Simulation summary

| Compound | Space group | Case | Method | Remark | Highest zone-center phonon frequency [cm⁻¹] | observed |
|---|---|---|---|---|---|---|
| ZrTiBSe | P-6m2 | - | PBEsol | without LO-TO splitting | 562 | - |
| AlB2PAs2 | #44 | +3.6% strain along the [010] axis, no transverse cell relaxation | PBEsol | without LO-TO splitting | 651 | - |
| SrZn3S4 | P4/mmm | - | PBEsol | without LO-TO splitting | 379 | - |
| L12 NbIr3 | - | ε_[111] = +3%, uniaxial | PET-OMAD-S (machine-learned potential) | without LO-TO splitting | 175 | - |
| Al6P5As | C222 | at 2 GPa | r2SCAN | without LO-TO splitting | 464 | - |
| Ba2HfO4 | #139 | lattice parameters set to Ba2GeO4 values | r2SCAN | without LO-TO splitting | 693 | - |
| ordered Ga0.6Al0.4As0.2Sb0.8 | #44 | +1.5% strain along the [010] axis, no transverse cell relaxation | PBEsol | without LO-TO splitting | 333 | - |
| V2O5 | #2 | ε_[100] = +2%, uniaxial | rVV10 | without LO-TO splitting | 984 | unstrained V2O5 (Pmmn): highest zone-centre phonon = 992 cm⁻¹ (Raman spectroscopy) |